First-principles data

| Compound | Symmetry | System | Method | Remark | Result | experimental value |
|---|---|---|---|---|---|---|
| CuGaO2 | Cmc21 | -1.5% biaxial strain in the (001) plane | rev-vdW-DF2 | - | electronic DOS in a window of about ±0.2 eV centered on the Fermi energy 0.401 states/eV per atom; strain-induced change in total energy 2.290 meV atom⁻¹; average in-plane stress (tensile positive) -1.727 GPa | - |
| B2 AgSc | Pm-3m, #221 | - | DFT-r2SCAN | without LO-TO splitting | ω_max(Γ) 166 cm⁻¹ | - |
| ZnMgO2 | P3m1, #156 | under biaxial strain of +1% in the (0001) plane | DFT (LDA) | - | volume 11.5 Å³ per atom | - |
| Ta2LiNaO6 | R3, #146 | uniaxially strained by -1.5% along [0001] | DFT-PBE | - | strain-induced change in total energy 1.688 meV atom⁻¹; axial stress under uniaxial loading (tensile positive) -2.883 GPa | - |
| TaAsO | P21/c, #14 | - | AM05 | - | ΔE_f -1.25 eV per atom | - |
| WMnF6 | R-3, #148 | under biaxial strain of -1.6% in the (0001) plane | PW91 | - | calculated band gap E_g 0.00 eV | - |
| CdCaAsBr | Pmm2, #25 | at 1 GPa | HSE06@PBE | - | calculated minimum direct energy gap 2.185 eV | - |
| arsenic trichloride | P212121, #19 | uniaxially strained by -2% along [001] | r2SCAN+D3(BJ) | - | a-axis length 4.184 Å; b-axis length 9.432 Å; c-axis length 11.10 Å; ρ_calc 2.750 g/cm³; average nearest-neighbour interatomic distance 2.190 Å; minimum first-shell distance around Cl 2.186 Å | AsCl3 (P212121): a = 4.296 Å (221 K, X-ray diffraction, on the paper's own axes) |
| TaSTe | P-6m2, #187 | - | optB88-vdW | - | ΔE_f -0.77 eV per atom | - |
| LaNiIn2 | Cmmm | - | PET-OMat-S (machine-learned potential) | without LO-TO splitting | ω_max(Γ) 229 cm⁻¹ | - |
| magnesium sulfate | Cmcm, #63 | - | DFT-r2SCAN | - | a-axis length 5.171 Å; b-axis length 7.874 Å; c-axis length 6.426 Å; ρ_calc 3.055 g/cm³; average nearest-neighbour interatomic distance 1.558 Å; minimum first-shell distance around Mg 2.003 Å | a = 5.169, b = 7.868, c = 6.467 Å (4.2 K, neutron powder diffraction, on the paper's own axes), density 2.93 g/cm³ |
| Mn2Ta3B | P4132, #213 | - | DFT-PBE | - | a-axis length 7.084 Å | - |